First-principles data

Ca2Mn2O2SSe (P1) by r2SCAN+rVV10 -> maximum spin magnetic moment on a single atom 3.994 μB
H2Cu3O2F4 (P21/c) by AM05 (remark: not the ground state) -> maximum spin magnetic moment on a single atom 0.539 μB
MgMnF4 (C2/c), (110) surface, 9.2 Å film by HSE06 hybrid DFT -> maximum spin magnetic moment on a single atom 4.473 μB
MnNiF6 (R-3), (11-20) slab, 12.4 Å thin film by r2SCAN meta-GGA -> maximum spin magnetic moment on a single atom 2.833 μB
AuCr4GaS8 (F-43m) by r2SCAN+rVV10 (remark: not the ground state) -> maximum spin magnetic moment on a single atom 2.878 μB
V2Se3 (P-1), (0 0 1) slab, 7.8 Å thin film by HSEsol (remark: not the ground state) -> maximum spin magnetic moment on a single atom 2.199 μB
Tl2MnCl2Br4 (I4/mmm), (1 0 1) slab, 5.7 Å thin film by DFT (PBEsol) -> maximum spin magnetic moment on a single atom 2.797 μB
manganese(II) dicyanamide (P42/mnm) by mBEEF (remark: not the ground state) -> maximum spin magnetic moment on a single atom 4.565 μB [lab value: MnC4N6 (Pnnm): ordered moment 4.61 μB (for Mn, neutron powder diffraction)]
AcCuF6 (R-3m), (11-20) slab, 7.1 Å thin film by DFT (PBEsol) -> maximum spin magnetic moment on a single atom 1.055 μB
yttrium orthoaluminate perovskite, tungsten on the aluminum site, site fraction 1/8 by SCAN (remark: doubtful: differences from other cells or methods may come from unequal k-meshes, smearings or other settings) -> maximum spin magnetic moment on a single atom 2.072 μB
VS (Pnma), (110) surface, 5.5 Å film by HSE06 hybrid DFT (remark: doubtful) -> maximum spin magnetic moment on a single atom 2.591 μB
FePt3 (P63/mmc), (0001) slab, 8.9 Å thin film by r2SCAN meta-GGA -> maximum spin magnetic moment on a single atom 3.573 μB
Mo4S5Se2Te, neutral missing molybdenum atom (next to 5 S and 1 Te) in a sheet, supercell size: 36 atoms by DFT-LDA -> maximum spin magnetic moment on a single atom 0.000 μB
In2PbMnCl6 (R-3) by DFT (PBEsol) -> maximum spin magnetic moment on a single atom 4.355 μB
Cs2RuF2I3Br (Fmm2) by DFT (PBEsol) -> maximum spin magnetic moment on a single atom 1.522 μB
pyrite-type GeN2, tantalum on the germanium site, site fraction 1/8 by r2SCAN meta-GGA (remark: doubtful) -> maximum spin magnetic moment on a single atom 0.476 μB
Na6CrFeSi2C2O14 (Pm) by HISS (remark: not the ground state) -> maximum spin magnetic moment on a single atom 4.188 μB, enthalpy of mixing ΔH_mix from the P21/m end members Na3CrSiCO7 and Na3FeSiCO7 0.520 meV atom⁻¹
CsMnCl3 (R3m) by r2SCAN meta-GGA -> maximum spin magnetic moment on a single atom 4.504 μB
Cs2NaMnH6 (P-3m1) by r2SCAN meta-GGA -> maximum spin magnetic moment on a single atom 1.724 μB
MoTlOI4 (C2), 2D sheet, 1-layer-thick film by HSE06 hybrid DFT (remark: not the ground state) -> maximum spin magnetic moment on a single atom 0.508 μB
chromium sulfide chloride (Pmmn) by LDA+U -> maximum spin magnetic moment on a single atom 3.117 μB
Fe5CoPd2Pt2 (Pmm2) by HSE06 hybrid DFT -> maximum spin magnetic moment on a single atom 3.572 μB
GdAlO3 perovskite (Pnma), (100) surface, 5.3 Å film by DFT (PBEsol) -> maximum spin magnetic moment on a single atom 6.845 μB
YV2Pd9 (P4/mmm) by r2SCAN meta-GGA -> maximum spin magnetic moment on a single atom 1.620 μB